First-principles data

[MS-B86bl] Y₃IrCuNiAl₃ (#189) (remark: doubtful: it includes the strain energy of another functional's geometry): ΔH_f = -0.6 eV per atom
[PBEsol+U] KNaMnCl₆ (#5), spins up-up-down: maximum local spin moment = 3.386 μB
[PET-OMat-S (machine-learned potential)] TiNi₃ (#59): Hill shear modulus = 73.51 GPa, Young's modulus E in the Hill approximation = 195.3 GPa, energy per atom referenced to the P63/mmc structure = 43.90 meV/atom, ν_H = 0.328, longitudinal wave speed c_L in a polycrystal = 6.030 km/s, polycrystalline transverse sound velocity = 3.048 km/s
[DFT (PBEsol)] CaScAl₆ (#123), +3% biaxial strain in the (001) plane, other dimensions held: DOS near E_F (about ±0.2 eV) = 0.376 states/eV per atom, strain energy = 17.82 meV/atom, average of the two in-plane principal stresses (tension taken as positive) = 4.942 GPa
[MACE-MPA-0 (machine-learned potential)] HgSnBi (#107) (remark: without LO-TO splitting): ω_max(Γ) = 68 cm^-1
[SevenNet-0 (machine-learned potential)] brownmillerite Sr₂In₂O₅, -1.5% uniaxial strain along [010], other dimensions held: strain energy = 1.973 meV/atom, σ_uniaxial (tensile > 0) = -2.628 GPa
[rev-vdW-DF2] ZrTiSe2Te2 (P3m1), at 4.5 GPa: atomic volume = 23 Å^3/atom
[DFT (LDA)] C₃Si (#51), +3% biaxial strain in the (001) plane: atomic volume = 8 Å^3/atom
[sX-LDA] CuBSSe (#9), +1.6% biaxial strain in the (100) plane, other dimensions held: theoretical lowest direct bandgap = 2.424 eV, median optical transition energy = 6.333 eV
[revM06] HfS₂I₂ (#2), on the lattice of HfSe2I2: theoretical lowest direct bandgap = 4.032 eV
[DFT (r2SCAN)] Ga₂B₃N₅ (#8), +1.5% biaxial strain in the (010) plane, other dimensions held (remark: doubtful): harmonic average of the effective mass of holes over crystal directions = 0.632 mₑ
[DFT (LDA)] TaNi₂Mo₈ (#12) (remark: doubtful: it includes the strain energy of another functional's geometry): ΔH_f = 0.1 eV per atom
[DFT (PBEsol)] Sr₂Ca₂Bi₂Se (#139) (remark: without LO-TO splitting): ω_max(Γ) = 346 cm^-1
[DFT (r2SCAN)] Cs3AuGe4 (Pmmn), +1.2% biaxial strain in the (001) plane: unit-cell edge length a = 7.348 Å, unit-cell edge length b = 13.31 Å, cell length c = 6.140 Å, calculated density = 4.903 g/cm³, average nearest-neighbour interatomic distance = 2.981 Å, distance from germanium to the closest atom in its first coordination shell = 2.548 Å; vs observed: Cs3AuGe4 (Pmmn): a = 7.179, b = 12.993, c = 6.122 Å (on the paper's own axes)
[DFT (LDA)] Sn₃S₄Te₂ (#156) (remark: doubtful: it includes the strain energy of another functional's geometry): ΔH_f = -0.1 eV per atom
[hybrid DFT (HSE06)] Cs₄Au₂PBi (#38): theoretical lowest direct bandgap = 1.506 eV, Hill shear modulus = 4.14 GPa, Young's modulus E in the Hill approximation = 11.36 GPa, ν_H = 0.370, longitudinal wave speed c_L in a polycrystal = 1.837 km/s, polycrystalline transverse sound velocity = 0.835 km/s